First-principles data

Formula	Space group	Case	Theory	Remark	Result	lab value
TaNb6N7	R-3	at 6 GPa	DFT (r2SCAN)	-	density of states within about 0.4 eV of the Fermi level 0.392 states/eV per atom	-
PtSe2	-	2D slab, uniaxially strained in-plane by +1%, normal to a shortest lattice vector	PBEsol+SOC	-	ionization potential 5.54 eV	-
Cd3Zn3S5Se	Cm	biaxial ε∥ = +1%, (001) plane	optB88-vdW	-	mean electron effective mass 0.14 electron masses	-
La3Ni5HfO14	P321	-	PBE+U	-	lattice constant a 8.306 Å; lattice constant c 5.165 Å	-
VTa2NbC4	Pmm2	under uniaxial strain of -1.5% in the [100] direction	DFT-LDA	-	energy relative to the unstrained cell 3.804 meV/atom; uniaxial stress, positive in tension -7.696 GPa	-
BaMnSe2O7	Ama2	-	PBE+U	-	lattice constant a 5.435 Å; lattice constant b 15.25 Å; lattice constant c 7.665 Å	-
Cd2SeTe	R3m	-	CHGNet 0.3.0 (machine-learned potential)	-	volume 32.9 Å³ per atom	-
Sb2PClI2	Pmc21	lattice parameters set to Sb2AsClI2 values	PBE+rVV10L	-	calculated band gap 0.51 eV	-
Na2MnO3	C2/m	-	DFT-LDA	not the ground state	largest spin moment on one atom 2.705 μB	-
perovskite KZnF3	-	under uniaxial strain of -2.25% in the [001] direction	rSCAN	doubtful	hole mass (harmonic mean over directions) 1.122 m_e	-
HfO2	Pca21	under uniaxial strain of -1.6% in the [010] direction	rev-vdW-DF2	-	hole mass (harmonic mean over directions) 1.915 m_e; energy relative to the unstrained cell 2.955 meV/atom; uniaxial stress, positive in tension -5.173 GPa	-
InSb	P4/mmm	P4/mmm starting geometry	DFT (r2SCAN)	-	lattice constant a 3.342 Å; lattice constant c 4.946 Å; density 7.110 g/cm³; mean distance to the nearest neighbour 3.342 Å; shortest distance from In to another atom 3.342 Å	InSb (cubic, F-43m): density = 5.78 g/cm³
Ba3HfTi2O9	Pmm2	biaxial ε∥ = +1.2%, (100) plane	DFT (PBE)	-	mean electron effective mass 0.84 electron masses	-
NbTa5IrPt	Pmm2	biaxial ε∥ = +2%, (100) plane	DFT (r2SCAN)	-	lattice constant a 5.111 Å; lattice constant b 5.269 Å; lattice constant c 5.240 Å; density 16.30 g/cm³; mean distance to the nearest neighbour 2.660 Å; shortest distance from Ta to its first shell of neighbours 2.549 Å	-
Pb2FeNbO6	Fm-3m	ISPIN = 1	DFT (PBEsol)	-	lattice constant a 7.788 Å; density 9.268 g/cm³; mean distance to the nearest neighbour 2.084 Å	PbNb0.5Fe0.5O3 (alloy, rhombohedral perovskite, R3m): density = 8.47 g/cm³ (ceramic, 298 K, X-ray density, X-ray diffraction)
In2GaSb2As	Imm2	-	PET-OMAD-S (machine-learned potential)	-	elastic Debye temperature 207.8 K	-
K2NiF4-type K2CoF4	I4/mmm	-	AM05	-	calculated band gap 0.00 eV	-
TaNb2P3	Cm	-	DFT (PBE)	-	density of states within about 0.2 eV of the Fermi level 0.226 states/eV per atom	-
ZrSiO4	P-4m2	-	DFT (PBE)	doubtful: it includes the strain energy of another functional's geometry	formation energy -2.56 eV per atom	ZrSiO4 (zircon, I41/amd): formation enthalpy = -2023.8 kJ/mol (298 K)
TaTiMo2Se8	-	2D slab	DFT (r2SCAN)	-	work function 5.62 eV	-
SnZn2O3	P3m1	-	DFT (PBEsol)	-	formation energy -1.25 eV per atom	-
TlBr	F-43m	-	DFT (PBE)	-	hole mass (harmonic mean over directions) 1.468 m_e	TlBr (cubic, Pm-3m): hole mass = 0.7 m_e (polaron)
4H-SrMnO3	-	biaxial ε∥ = -1.5%, (0001) plane	DFT (PBE)	not the ground state	lattice constant a 5.422 Å; lattice constant c 9.256 Å; density 5.370 g/cm³; mean distance to the nearest neighbour 2.061 Å; shortest distance from O to its first shell of neighbours 1.889 Å; longest distance from O to its first shell of neighbours 1.914 Å	unstrained SrMnO3 (4-layer polytype, P63/mmc): a = 5.451, c = 9.085 Å (powder X-ray diffraction)
CSiO4	F-43m	-	rSCAN	-	mean electron effective mass 0.65 electron masses	-